Computed values

compound & space group & system & functional & result & observed \\
\hline
NaK2Rb2F5 & C2/m & - & r²SCAN & mean bond length between the Na site and its 6 nearest neighbours 2.483 Å & - \\
ordered Si$_{0.5}$Ge$_{0.5}$O$_2$ & Pnc2, No. 30 & - & DD-PBE0 & calculated minimum vertical band gap 6.464 eV & - \\
KBiF4 & P4/mmm & - & SevenNet-l3i5 (machine-learned potential) & lowest Γ-point phonon frequency excluding acoustic modes (imaginary reported as negative) 15.87 cm⁻¹ & - \\
TiVCo$_2$Sb$_2$ & P$\bar{4}$m2, No. 115 & - & r²SCAN & volumetric mass density 7.703 g/cm^3; average distance from each atom to its closest neighbor 2.525 Å; length of lattice vector a 4.119 Å; c 5.848 Å; mean bond length between the Ti site and its 4 nearest neighbours 2.526 Å & - \\
L10 FeCo & P4/mmm & - & HISS & V/N 11.8 Å³ per atom & FeCo (Pm-3m): volume = 11.66 Å³/atom (diffraction) \\
BaAu$_2$ZnGa & I$\bar{4}$m2, No. 119 & - & optB86b-vdW & V/N 22.9 Å³ per atom & - \\
LiSrAs & P$\bar{6}$m2, No. 187 & - & PBEsol & lowest Γ-point phonon frequency excluding acoustic modes (imaginary reported as negative) 94.24 cm⁻¹ & - \\
fergusonite lanthanum niobate & - & (010) biaxial strain, ε = +2% & r²SCAN & lowest Γ-point phonon frequency excluding acoustic modes (imaginary reported as negative) 104.4 cm⁻¹; mean electronic dielectric constant ε$_∞$ 4.371; directionally averaged long-wavelength refractive index 2.091 & unstrained LaNbO4 (C2/c): refractive index = 2.2 (at 589 nm, greatest principal value) \\
Cd$_2$MnI$_5$Cl & Cm, No. 8 & -1.5% uniaxial strain parallel to [100] & DSH & largest on-site spin moment 4.686 μB & - \\
MnHfN$_2$ & P3m1, No. 156 & same cell size and shape as ZnHfN$_2$ & r²SCAN & total magnetic moment per atom 1.24 μB per atom & - \\
YAsTe & P4/nmm, No. 129 & - & HSE06 & V/N 24.9 Å³ per atom & - \\
MgZr4InC2 & P-6m2 & - & HSE06 & calculated bandgap energy 0.00 eV & - \\